| Crystal | Symmetry | Theory | Result | experiment |
|---|---|---|---|---|
| cubic MnCoNiGe | No. 216 | rVV10 | net magnetic moment μ 1.20 μB/atom | MnCoNiGe (alloy, Fm-3m): saturation moment per atom 1.025 μB (5 K, magnetisation isotherm to 50 kOe) |
| tetragonal MoPdGe | No. 129 | PET-MAD-S 1.6 (machine-learned potential) | lowest ω_opt(Γ) (< 0 if imaginary) 79.49 cm-1 | - |